{"formula": "Pd6CuAu2Zn3", "sg": "Cmmm", "xc": "DFT-LDA", "density of states within about 0.4 eV of the Fermi level [states/eV per atom]": 0.307}
{"formula": "ordered Mg0.75Zn0.25Cl2", "sg": "C2", "xc": "DFT (PBEsol)", "remark": "doubtful", "hole mass (harmonic mean over directions) [m_e]": 2.068}
{"formula": "BaBiAsO6", "sg": "P312", "xc": "DFT-LDA", "remark": "without LO-TO splitting", "highest zone-center phonon [cm⁻¹]": 652}
{"formula": "SrAgIn2Sn", "sg": "I4mm", "xc": "DFT-LDA", "formation energy [eV per atom]": -0.42}
{"formula": "Sr5Al", "sg": "R32", "xc": "MACE-MPA-0 (machine-learned potential)", "volume [Å³ per atom]": 43.9}
{"formula": "Ba4InGa5Si2", "sg": "Imm2", "xc": "GAM", "volume [Å³ per atom]": 30.7}
{"formula": "rock-salt BaTe", "sg": "Fm-3m", "case": "biaxially strained by +0.75% in the (001) plane", "xc": "DFT (PBEsol)", "remark": "without LO-TO splitting", "highest zone-center phonon [cm⁻¹]": 98}
{"formula": "AgGaTe2", "sg": "I-42d", "xc": "optB88-vdW", "remark": "doubtful: the pseudopotential, basis or grid may have caused an error", "lowest optical phonon at the zone centre (negative if imaginary) [cm⁻¹]": 33.12}
{"formula": "ordered Ge0.125Si0.875C", "sg": "P-4m2", "xc": "TASK", "hole mass (harmonic mean over directions) [m_e]": 1.103}
{"formula": "alpha-Sr2VO4", "sg": "I4/mmm", "case": "+1.6% biaxial strain in the (100) plane", "xc": "PBEsol+DMFT", "largest lasting moment of a d shell in the paramagnet [μB]": 0.706, "largest instantaneous moment of a d shell [μB]": 1.579, "mass enhancement of the quasiparticles": 2.175}
{"formula": "Ti3Mo2Si3C8", "sg": "P3m1", "xc": "r2SCAN meta-GGA", "density of states within about 0.4 eV of the Fermi level [states/eV per atom]": 0.324}
{"formula": "Sr2Au2ZnSi5", "sg": "Amm2", "case": "+0.5% uniaxial strain parallel to [100]", "xc": "HSE06 hybrid DFT", "volume [Å³ per atom]": 19.9}
{"formula": "In5Ga2P5As2", "sg": "R3m", "case": "at 3 GPa", "xc": "HISS+SOC", "computed band gap [eV]": 1.28}
{"formula": "TiSnS2Se2", "sg": "Pm", "case": "at 6 GPa", "xc": "HSE06+D3(BJ)", "volume [Å³ per atom]": 19.3}
{"formula": "BaSiCl4F2", "sg": "I4/mmm", "xc": "r2SCAN meta-GGA", "remark": "doubtful: the cell and its end members may not have kept one structure", "energy of mixing from BaSiF6 and BaSiCl6 in the Fm-3m structure [meV/atom]": -17.31}
{"formula": "ordered Ba0.5Sr0.5NiRuGe2", "sg": "C222", "case": "constrained to the BaCaNi2Ru2Ge4 lattice", "xc": "r2SCAN meta-GGA", "lowest optical phonon at the zone centre (negative if imaginary) [cm⁻¹]": 97.81}
{"formula": "Cu6SnWSe7S", "sg": "R3m", "xc": "DFT (PBEsol)", "transverse speed of sound in a polycrystal [km/s]": 1.895, "elastic Debye temperature [K]": 227.8}
{"formula": "Ba2CoAl", "sg": "R3m", "case": "on the lattice of Ba2CoGa", "xc": "r2SCAN meta-GGA", "remark": "without LO-TO splitting", "highest zone-center phonon [cm⁻¹]": 275}
{"formula": "CaAuSi2", "sg": "P63/mmc", "xc": "SOGGA", "lowest optical phonon at the zone centre (negative if imaginary) [cm⁻¹]": 34.76}
{"formula": "wurtzite InN", "sg": "P63mc", "xc": "GFN1-xTB (tight binding)", "volume [Å³ per atom]": 17.4, "lab value": "volume = 15.39 Å³/atom (diffraction)"}
{"formula": "Rh2PtAl3", "sg": "P4/mmm", "case": "on the lattice of Rh2CuAl3", "xc": "rMS-RPBEl", "computed band gap [eV]": 0.00}
{"formula": "Sc6Al2CN", "sg": "Fm-3m", "case": "+1.2% uniaxial strain along [111]", "xc": "DFT (PBEsol)", "density of states within about 0.2 eV of the Fermi level [states/eV per atom]": 0.333, "energy relative to the unstrained cell [meV/atom]": 1.589, "uniaxial stress, positive in tension [GPa]": 2.441}
{"formula": "ZnPtSn", "sg": "F-43m", "case": "constrained to the MgPtSn lattice", "xc": "r2SCAN meta-GGA", "electron-phonon coupling constant λ": 0.531, "electrons' mean free path at 300 K [nm]": 9.777}
{"formula": "Ga2SnI6", "sg": "R3", "xc": "PBEsol+D3(BJ)", "elastic constant C33 [GPa]": 33.20, "elastic constant C44 [GPa]": 9.77, "Poisson's ratio (Hill average)": 0.309}